Calculated properties

Pb6SSe3Te2 (space group Pmm2); LC-ωPBE; theoretical minimum vertical band gap 5.021 eV
Li2SSe2Si (space group Imm2); hybrid DFT (HSE06); mass density 3.015 g/cm^3; average nearest-neighbor distance 2.308 Å; cell parameter a 3.679 Å; lattice constant b 11.88 Å; average of the 4 shortest interatomic distances from the Si site 2.245 Å
Li4CaN2 (space group R-3m); DFT-LDA; DOS near EF (about ±0.2 eV) 0.422 states/eV per atom
anticotunnite sodium sulfide; hybrid DFT (HSE06); theoretical bandgap energy 3.2 eV
Mo3Pt (space group P2/m); PET-OMat-S (machine-learned potential) (remark: without LO-TO splitting); highest-frequency Γ mode without LO–TO splitting 219 cm⁻¹
Au4BrClRb6 (space group I4/mmm); vdW-DF-C09; theoretical minimum vertical band gap 1.139 eV
Cd2MgO4Zn (space group Imma); DFT (PBEsol); lowest optical phonon frequency at Γ (imaginary shown as negative) 99.65 cm⁻¹
β-silicon nitride, +2.25% shear deformation between [0001] and [1-100]; DFT (r2SCAN); average nearest-neighbor distance 1.731 Å; d_min(N–first shell) 1.730 Å; longest N–neighbour distance in the first coordination sphere 1.739 Å
CsCl-type LiPd (space group Pm-3m), +2% biaxial strain in the (111) plane; DFT (r2SCAN) (remark: without LO-TO splitting); highest-frequency Γ mode without LO–TO splitting 390 cm⁻¹
F6Rb2RhTl (space group Fm-3m); hybrid DFT (HSE06); V/N 19 Å³ per atom
AuGaMgY (space group F-43m), +1% [110] uniaxial strain; DFT (r2SCAN); V/N 20 Å³ per atom
NiPd2Sc3 (space group P4/mmm), -3% [110] uniaxial strain; MACE-MPA-0 (machine-learned potential) (remark: without LO-TO splitting); highest-frequency Γ mode without LO–TO splitting 212 cm⁻¹
NiScSn (space group F-43m); DFT (r2SCAN); cell parameter a 6.138 Å; mass density 6.385 g/cm^3; average nearest-neighbor distance 2.658 Å
GePPd2Sr (space group I4mm); DFT (PBEsol); DOS near EF (about ±0.2 eV) 0.461 states/eV per atom; G_VRH 45.55 GPa; isotropic Young's modulus in the Voigt–Reuss–Hill (VRH) scheme 119.0 GPa; single-crystal elastic constant C11 172.4 GPa; single-crystal elastic constant C12 46.52 GPa; single-crystal elastic constant C13 81.50 GPa
As2BaO11Ta2 (space group R-3m), +1.2% isotropic strain within the (11-20) plane; DFT (r2SCAN); V/N 16 Å³ per atom
ScSbS2 (space group P1); DFT-LDA; hole effective mass (harmonic mean over directions) 0.369 m₀
AlCd3InS6 (space group R3m), cell parameters taken from Zn3InAlS6; GW (G₀W₀@HSE06); theoretical bandgap energy 1.0 eV
AlGa2NP2 (space group I-4m2), -3% [001] uniaxial strain; DFT (PBEsol); lowest optical phonon frequency at Γ (imaginary shown as negative) 104.4 cm⁻¹; mean κ_lat (T = 300 K) 22.34 W m-1 K-1; basal-plane (⊥ c) lattice thermal conductivity at T = 300 K 24.96 W m-1 K-1; orientation-averaged phonon thermal conductivity at 300 K for isotopically pure material 22.73 W m-1 K-1
BaO2Sn (space group Pmmn); r2SCAN+D3(BJ) (remark: doubtful: it includes the strain energy of another functional's geometry); formation energy per atom -2.2 eV/atom
InRh2Zn (space group Fm-3m), cell parameters taken from LiRh2In; hybrid DFT (HSE06) (remark: doubtful); average electron speed at the Fermi level 8.712 10⁵ m/s
CInMoTa (space group P-6m2); MS0; V/N 15 Å³ per atom
AlNaO4V (space group I-4); TM; theoretical bandgap energy 0.3 eV
beta-zirconium monosilicide; rev-vdW-DF2 (remark: doubtful); average electron speed at the Fermi level 4.824 10⁵ m/s
ReO3-type CaF6Hf; DFT (PBEsol); V/N 19 Å³ per atom
MgSn3Sr (space group I-4m2); DFT (r2SCAN); V/N 30 Å³ per atom
GeSi (space group Imm2), -1.6% isotropic strain within the (001) plane; PET-OMat-S (machine-learned potential) (remark: without LO-TO splitting); highest-frequency Γ mode without LO–TO splitting 454 cm⁻¹ [experiment: Si0.5Ge0.5 (diamond-type random alloy, Fd-3m): highest zone-centre phonon 490 cm⁻¹ (film, 300 K, Raman scattering)]
Cl2I2InNaRb2 (space group P2/m); HSEsol; V/N 38 Å³ per atom
HgMg2Se5Zn2 (space group R3m); DFT (PBEsol); lowest optical phonon frequency at Γ (imaginary shown as negative) 20.43 cm⁻¹
In3GaAlN5 (space group R3m); DFT (PBEsol) (remark: doubtful: the gap is so narrow that the bands may be crossed or inverted); theoretical minimum vertical band gap 0.139 eV
Sr2CaMoO6 (space group C2/m); DFT (PBEsol); formation energy per atom -2.8 eV/atom
magnesium sulfide (MgS) (space group Pmmn); HISS; theoretical bandgap energy 5.0 eV
SnSi4Ge2C (space group Pm); DFT (PBEsol); DOS near EF (about ±0.4 eV) 0.158 states/eV per atom; highest zone-center phonon frequency of the computed cell 749.1 cm⁻¹; energy relative to the composition-weighted average of SnSi6C and SnGe6C in their Pm forms 0.749 meV atom⁻¹